Simulation summary

Calculations on orthorhombic AgNi (space group Pmma, #51) with DFT-PBEsol (remark: without LO-TO splitting) yield a highest phonon wavenumber at q = 0 (without LO–TO splitting) of 233 cm-1.

With HSE06+D3(BJ), we obtain for monoclinic Bi$_{2}$STe$_{2}$ (space group P2/m, #10) a calculated lowest direct bandgap of 1.068 eV. Experimentally, Bi2STe2 (R-3m) has a band gap of 0.22 eV (polycrystal, from the Seebeck coefficient against temperature).

With r²SCAN+D3(BJ), we obtain for VS3 (space group P-1) a unit-cell parameter a of 3.334 Å, a lattice parameter b of 4.845 Å, a lattice parameter c of 8.814 Å, a calculated density of 3.461 g cm⁻³ and an average nearest-neighbor distance of 2.195 Å.

Calculations on VRuCoPd (space group Pmmm) with DFT-PBEsol yield a formation energy from the elements of -0.12 eV per atom.

Calculations on monoclinic Cd$_{3}$Se$_{2}$Sn$_{2}$Te$_{3}$ (space group C2/m, #12) (+1.5% biaxial strain in the (001) plane) with DFT-r2SCAN yield an atomic volume of 28.4 Å^3/atom.

With GW (G₀W₀@r²SCAN), we obtain for Ga4TaNb3O16 (space group C2) (-1.2% uniaxial strain along [001]) a calculated lowest direct bandgap of 5.036 eV.

With DFT-PBEsol, we obtain for orthorhombic Al$_{2}$C$_{2}$Ta (space group Immm, #71) (at 3 GPa) a near-Fermi-level density of states (DOS, window half-width ≈ 0.2 eV) of 0.386 states/eV per atom.

Calculations on HgCu8 (space group I4/mmm) with DFT-r2SCAN yield a compression modulus of 148 GPa.

Calculations on tetragonal AlIrLiNb (space group P4/nmm, #129) with DFT-HSE06 (remark: doubtful: it includes the strain energy of another functional's geometry) yield a relative energy vs. F-43m ordering of 226.8 meV atom⁻¹.

Calculations on monoclinic Co$_{2}$Fe$_{5}$ (space group C2/m, #12) with DFT-PBEsol yield a calculated E$_{g}$ of 0.00 eV.

With DFT-r2SCAN, we obtain for orthorhombic CoFePd$_{2}$ (space group Imm2, #44) (remark: doubtful: it relaxed to a cell whose proportions differ from the given one's by over 8%) an atomic volume of 13.6 Å^3/atom.

With LAK, we obtain for rhombohedral AsCs$_{5}$LiSb (space group R3m, #160) (remark: doubtful: it includes the strain energy of another functional's geometry) a formation energy from the elements of -0.48 eV per atom.